Calculated properties

PBE+D3 predicts that K2EuSiSe5 (P21/c) has a m_spin(Eu) of 6.76 μB. HSE06 predicts that GdAlO₃ perovskite (using r2SCAN+D4 cell and atomic positions) (remark: on the structure from r²SCAN+D4, of the electrons alone, at long wavelengths) has an index of refraction of 1.98 and a birefringence δ of 0.0282. r²SCAN0 predicts that Ba2BiFeS5 (Pnma) has a m_spin(Fe) of 3.79 μB. As measured, it has an ordered moment of 3.78 μB (for Fe, at a low temperature, by neutron diffraction, on a powder). MS2 gives Pb₂MnO₄ (P-42₁c) a volume of 15.0 A^3/atom. In the lab, it shows a volume of 14.98 Å³/atom (diffraction). B3LYP predicts that Ba₂InSbSe₅ (Cmc2₁) has a calculated minimum direct band gap of 2.28 eV. RPBE predicts that BaTe4O9 (C2/c) has a volume of 19.8 A^3/atom. As measured, BaTe4O9 (C2/c) has a volume of 16.88 Å³/atom (293 K, diffraction). GGA-PBE predicts that La2ZrS5 (Pnma) has a ΔH_f of -2.01 eV atom⁻¹. PBE0 predicts that Ag₃PO₄ (P-43n) (structure from r2SCAN relaxation) has a calculated band gap of 2.51 eV. QSGW gives ZnTe (F-43m) (on the r2SCAN+rVV10 structure) a calculated band gap of 3.06 eV. As measured, it has a band gap of 2.26 eV. PET-OMATPES (a learned potential that was trained on r²SCAN), at its own relaxed structure and not DFT's gives α-KHF2 (I4/mcm) a volume of 13.2 A^3/atom. In the lab, it shows a volume of 13.68 Å³/atom (diffraction). r²SCAN+rVV10 predicts that monoclinic ZrO₂ (P2₁/c) has a ΔH_f of -3.80 eV atom⁻¹. When ZrO2 (P21/c) is measured, the formation enthalpy is -259 kcal/mol (monoclinic, 298 K). GGA-PBE predicts that rock-salt BaTe (Fm-3m) has a lattice constant a of 7.066 Å. In the lab, it shows a = 7 Å (cF8). r²SCANh predicts that LaB₆ (Pm-3m) has a lattice constant a of 4.148 Å. When LaB6 (Pm-3m) is measured, a = 4.16 Å (CaB6 type (D21)). B3LYP gives rock-salt LiBr (Fm-3m) a calculated band gap of 6.43 eV. Experimentally, LiBr (Fm-3m) has a band gap of 7.6 eV. r²SCAN+D4 gives aluminate sodalite Ca₄Al₆WO₁₆ (I-43m) a lattice constant a of 9.336 Å. Measurements on it find a = 9.29 Å (diffraction). LAK predicts that ε-Cu₃Sn (Cmcm) has a volume of 15.0 A^3/atom. In the lab, it shows a volume of 14.29 Å³/atom (293 K, diffraction). rev-vdW-DF2 predicts that B27 FeB has an elastic stiffness c33 of 519 GPa, an elastic stiffness c44 of 205 GPa and an elastic stiffness c66 of 197 GPa. HSE06+D3 gives TeI₄ (I4₁/amd) a ΔH_f of -0.09 eV atom⁻¹. Measurements on TeI4 (phase not stated) find a formation enthalpy of -35.9 kJ/mol (298.15 K, heat of solution). LDA gives SmNbO4 (C2/c) a volume of 12.3 A^3/atom. r²SCANh predicts that Ba₂GdInSe₅ (Cmc2₁) (based on the r²SCAN-rVV10 crystal structure) has a calculated minimum direct band gap of 2.11 eV. In experiments on it, the band gap is 2.24 eV (diffuse reflectance). r²SCAN0 gives Hf₂SnC MAX phase a bulk elastic modulus of 154 GPa. In experiments on Hf2SnC (P63/mmc), the bulk modulus is 169 GPa (211 MAX phase, hexagonal, powder, 300 K, high-pressure energy-dispersive XRD in DAC). r²SCAN gives BaMgF4 (Cmc21) a low-frequency dielectric constant of 10.6. Experiment gives BaMgF4 (Cmc21) a static permittivity of 10 (film). revPBE predicts that Ca₄GdO(BO₃)₃ (Cm) has a volume of 13.2 A^3/atom. In experiments on it, the volume is 12.49 Å³/atom (diffraction). SCAN predicts that NdB₆ (Pm-3m) has an elastic stiffness c33 of 492 GPa, an elastic stiffness c44 of 72.5 GPa and an elastic stiffness c66 of 72.5 GPa. When it is measured, the C44 is 59 GPa (single crystal, 200 K, ultrasonic).